First-principles data

Calculations on FeNi2 [No. 65] (biaxial ε_∥ = -1.5%, (100) plane) with PET-OMat-S (machine-learned potential) yield an average volume per atom of 11 Å³ per atom. With SevenNet-0 (machine-learned potential), we obtain for ordered PbS0.5Se0.5 [No. 123] (under an applied pressure of 4 GPa) an average volume per atom of 27 Å³ per atom. Calculations on Re2Al [I4/mmm] with PET-OMat-S (machine-learned potential) yield an average volume per atom of 14 Å³ per atom. Calculations on D022 HfAl3 [No. 139] with LAK yield an average volume per atom of 17 Å³ per atom. Calculations on ordered W0.5Mo0.5As0.5P0.5 [No. 25] (ε_[010] = +4.5%, uniaxial) with PET-OMat-S (machine-learned potential) yield an average volume per atom of 16 Å³ per atom. Calculations on PbTiO2S [P4/mmm] (at 7.5 GPa) with PET-OMat-S (machine-learned potential) yield an average volume per atom of 15 Å³ per atom. Calculations on wurtzite AlSb [P63mc] with DFT-PBE yield an average volume per atom of 30 Å³ per atom. Experimentally, AlSb (F-43m) has a volume of 28.86 Å³/atom (diffraction). Calculations on SnF2 [P41212] (started as P41212) with DFT (LDA) yield an average volume per atom of 15 Å³ per atom. As measured, SnF2 (P212121) has a volume of 18.11 Å³/atom (diffraction).